orthorhombic ordered GaP0.5As0.5 (space group Ima2, orthorhombic) by WC (remark: doubtful: it includes the strain energy of another functional's geometry) -> E_f -0.34 eV per atom
rhombohedral ordered GeSc2Se1.5Te2.5 (space group R3m, rhombohedral) by rev-vdW-DF2 -> E_f -0.39 eV per atom
Fe2RhCoAl4 (space group P4/mmm) by SevenNet-l3i5 (machine-learned potential) -> E_f -0.64 eV per atom
BC2N (space group Pmm2) by PBE+D3 (remark: doubtful: it includes the strain energy of another functional's geometry) -> E_f -0.21 eV per atom
orthorhombic CoEuZn4 (space group Pmma, orthorhombic) by PBE+U -> E_f -0.13 eV per atom
trigonal CGeSiSn (space group P3m1, trigonal) by GGA-PBE -> E_f 0.39 eV per atom
hexagonal ordered Zr2Al0.5In0.5 (space group P-6m2, hexagonal) by GGA-PBEsol -> E_f -0.33 eV per atom
HfZr2SnO8 (space group Amm2) by MACE-MPA-0 (machine-learned potential) -> E_f -3.07 eV per atom
monoclinic MgZn2 (space group C2/c, monoclinic) by PET-OMAD-S (machine-learned potential) -> E_f -0.04 eV per atom; vs experimental value: MgZn2 (P63/mmc): formation enthalpy = -32.7 kJ/mol (298 K, tin solution calorimetry)
tetragonal LuS2 (space group P4/nmm, tetragonal) by GGA-PBEsol -> E_f -1.68 eV per atom
NaTi4BiO8 (space group R3m) by GGA-PBE -> E_f -2.41 eV per atom
orthorhombic Al2Ga2Sr (space group Imm2, orthorhombic) by GGA-PBEsol -> E_f -0.33 eV per atom
monoclinic GaInS3 (space group Cm, monoclinic) by LDA -> E_f -0.65 eV per atom
tetragonal Nb4NiSi (space group P4/mcc, tetragonal) by MACE-MPA-0 (machine-learned potential) -> E_f -0.39 eV per atom
MgCdAs2O7 (space group C2) by GGA-PBEsol -> E_f -1.59 eV per atom
rhombohedral cadmium hafnate (space group R32, rhombohedral) by MACE-MPA-0+D3(BJ) (machine-learned potential) -> E_f -2.69 eV per atom